Simulation summary

When monoclinic ordered Sn0.25Ge0.125Si0.625 (Pm) is calculated with GFN1-xTB (tight binding) (remark: without LO-TO splitting), the highest phonon wavenumber at q = 0 (without LO–TO splitting) is 450 1/cm.

We ran GGA-PBEsol on rhombohedral InAlO3 (R32) and found that its conduction-band effective mass is 0.26 m₀.

When Ta3AlC2 MAX phase ((10-10) in-plane biaxial strain of -1.5%) is calculated with GGA-PBEsol, the V/N is 13 Å³/atom. In the lab, unstrained Ta3AlC2 (P63/mmc) shows a volume of 13.32 Å³/atom (293 K, diffraction).

When cubic Ba2Ta2O7 (Fd-3m) is calculated with GGA-PBE, the Hill-averaged shear modulus G_H is 88.03 GPa, the Young's modulus (Voigt–Reuss–Hill average) is 221.5 GPa, the c11 is 242.4 GPa, the c12 is 107.9 GPa, the c44 is 105.4 GPa and the isotropic Poisson ratio (VRH) is 0.258.

We ran PBE+U on tetragonal Ca2NiSn2O7 (P-421m) and found that its V/N is 16 Å³/atom.

We ran PET-MAD-S 1.6+D3(BJ) (machine-learned potential) on monoclinic Ta3NbAs3P (C2) ((001) in-plane biaxial strain of +0.8%) and found that its V/N is 17 Å³/atom.

We ran PET-OMat-S (machine-learned potential) on PbTiO3 (P63/mmc) (on the lattice of BaTiO3) and found that its lowest optical-branch frequency at the BZ center (negative for an imaginary mode) is -160.9 1/cm.

When monoclinic Ta2NbVO10 (Pm) ((100) in-plane biaxial strain of +2%) is calculated with GLLB-SC (remark: doubtful), the conduction-band effective mass is 3.12 m₀.